r²SCAN+U gives Na5Ni3F18 (C2, no. 5) (remark: the magnetic order is undecided) a maximum atomic magnetic moment μ_max of 0.43 Bohr magnetons, a saturation magnetisation μ_0M_s of 0.03 T and an E(lowest non-FM order) − E(FM) of 0.0 meV per magnetic atom.
r²SCAN+rVV10 gives CaAgAs (P-62m) a volume of 21.1 Å³ per atom. As measured, CaAgAs (P-62m) has a volume of 21.32 Å³/atom (diffraction).